Simulation summary

Pt3Nb [P21/m] was studied in PBEsol+DMFT, where its highest long-lived on-site d-electron moment in the paramagnetic (PM) phase equals 0.071 μB and its largest instantaneous d-shell moment m_inst equals 1.711 μB.
Within r2SCANh, RbFr5H2Cl4 [P3m1] (large pair separation) (remark: doubtful: it includes the strain energy of another functional's geometry) is found to have a pair interaction energy E_int (negative values indicate attraction) of 0.029 eV.
Within HSE06 hybrid DFT, a (100) slab of In3SbTe2 [Immm] (film 8.6 angstroms in thickness) is found to have a WF of 4.48 eV.
Within HSE06 hybrid DFT, a (11-20) slab of CdNa2STe [P3m1] (film 4.6 angstroms in thickness) is found to have an E_vac − E_VBM of 4.94 eV.
Within AM05, Al_Si (site 2 of 3) in β′-Mg9Si5 (substitution level 1/10) is found to have a density of states within about 0.4 eV of the Fermi energy of 0.216 states/eV per atom.
Within SG4, Co substituting for Rh in Y2Ir3Rh [R-3m] (1 in 4) is found to have a density of states within about 0.4 eV of the Fermi energy of 0.803 states/eV per atom.
Within r2SCAN meta-GGA, neutral V_N (site 2 of 2) in Al4N3P [Cmc21] (48 atoms per supercell, pure elements as reference) is found to have an E_f of 4.82 eV.
Within r2SCAN meta-GGA, AlCu3Ti2 [Cmmm] is found to have a magnetic moment of 0.29 Bohr magnetons per atom.
Zn4CoZr [Pmma] was studied in rMS-RPBEl, where its density of states within about 0.4 eV of the Fermi energy equals 0.483 states/eV per atom.
A (100) slab of Co2Ti2Y [I4/mmm] (film 16.4 angstroms in thickness) was studied in HISS, where its calculated Eg equals 0.00 eV.
As_Si (4-fold site) in ZnCu4La2Si3 [C222] (substitution level 1/9) was studied in MACE-MPA-0 (machine-learned potential), where its ΔE_sub equals -0.46 eV.
Bi_Cd in CdAg2SiS4 [Pmn21] (substitution level 1/4) was studied in HSE06 hybrid DFT, where its lattice constant a equals 7.822 angstrom, its cell parameter along the b axis equals 7.019 angstrom, its c-axis length equals 6.679 angstrom, its average distance from the impurity site to the 4 nearest atoms equals 2.847 angstrom and its relative change in volume per atom equals 1.785 %.
Neutral Mo_Pt in NiPtMo6 [P4/mmm] (32-atom supercell) was studied in AM05, where its density of states within about 0.4 eV of the Fermi energy equals 0.943 states/eV per atom.
Ga8As3Sb5 [P1] was studied in r2SCAN+SOC, where its density of states within about 0.4 eV of the Fermi energy equals 0.030 states/eV per atom.
Within r2SCAN+rVV10, a (010) slab of CoHfSi [Pnma] (film 5.7 angstroms in thickness) is found to have a density of states within about 0.2 eV of the Fermi energy of 0.573 states/eV per atom.
Within HSE06 hybrid DFT, Ge_Ga (site 3 of 7) in Ga7P3As2Sb2 [Cm] (doped with 7.14% germanium) is found to have a calculated largest energy gap near the Fermi level of 0.772 eV and a calculated energy gap between occupied and unoccupied states of 0.000 eV.
Al6SbPAs4 [Cm] was studied in DFT (PBEsol), where its ε∞ (isotropic average) equals 9.880 and its long-wavelength refractive index n∞ averaged over polarisation directions equals 3.143.
Within MS1, neutral Ge_Sn in Sn2GeSi [I-42d] (32 atoms per supercell, pure elements as reference) (remark: doubtful: it includes the strain energy of another functional's geometry) is found to have an E_f of -0.03 eV.
Within PET-OMat-S (machine-learned potential), the (100) surface of ZrTiSn [I4/mmm] (4.0 Å film) is found to have a specific surface energy of 1.61 J/m^2.
Within r2SCAN meta-GGA, the (110) surface of Sc4PtIn3 [P4/mmm] (11.4 Å film) is found to have a WF of 3.77 eV.
S substituting for O (next to 1 P) in H2MnPO5 [C2/c] (1 in 20) was studied in r2SCAN+rVV10 (remark: not the ground state; doubtful: it includes the strain energy of another functional's geometry), where its ΔE_sub equals 3.34 eV.
When TiMgO3 (R-3) is measured, the Debye temperature is 687 K (from elastic constants, from the density and sound velocities measured by Liebermann). lithium niobate-type TiMgO3 was studied in DFT (PBEsol), where its Debye temperature (elastic) equals 709.2 K.
Within HSE06 hybrid DFT, a (100) slab of LaSeCl [Pnma] (film 15.0 angstroms in thickness) is found to have a calculated minimum vertical band gap of 2.193 eV.
Within r2SCAN meta-GGA, S_O (site 2 of 4) in ZnSc2O4 [R3m] (substitution level 1/16) is found to have a lattice constant a of 6.275 angstrom, a c-axis length of 15.17 angstrom, an average distance from the impurity site to the 4 nearest atoms of 2.378 angstrom and a relative change in volume per atom of 3.960 %.
Si_Al (site 3 of 4) in Al8YCa3 [P3m1] (substitution level 1/24) was studied in HSE06 hybrid DFT, where its density of states within about 0.4 eV of the Fermi energy equals 0.433 states/eV per atom.
Within r2SCAN meta-GGA, Cu2YSi2 [I4/mmm] is found to have a lattice constant a of 3.961 angstrom, a c-axis length of 9.928 angstrom, a crystallographic density Dx of 5.803 g cm⁻³, a mean nearest-neighbour (NN) spacing of 2.496 angstrom and a shortest nearest-neighbor distance of 2.348 angstrom.
Within HSE06 hybrid DFT, Bi_Si in Ta2Si [I4/mcm] (substitution level 1/8) is found to have a ΔE_sub of 5.02 eV.
InCuPtMg [F-43m] was studied in DFT-LDA (remark: doubtful: it includes the strain energy of another functional's geometry), where its enthalpy of formation equals -0.42 eV/atom.
As substituting for Te (site 1 of 3) in MgTe [R3m] (1 in 21) was studied in vdW-DF-C09, where its cell spin magnetic moment equals 1 μB and its largest atomic spin magnetic moment equals 0.511 μB.
Pb_Sc (site 2 of 3) in Sc5YN6 [P4/mmm] (substitution level 1/20) was studied in AM05 (remark: doubtful: it includes the strain energy of another functional's geometry), where its ΔE_sub equals 6.58 eV.
Au2NiFe [P4mm] was studied in r2SCAN meta-GGA, where its density of states within about 0.4 eV of the Fermi energy equals 0.636 states/eV per atom, its spin polarization ratio near the Fermi energy equals -58.83 % and its largest atomic spin magnetic moment equals 3.161 μB.
The (100) surface of Mg3Ru [I4/mmm] (4.1 Å film) was studied in DFT (PBEsol), where its density of states within about 0.2 eV of the Fermi energy equals 0.776 states/eV per atom.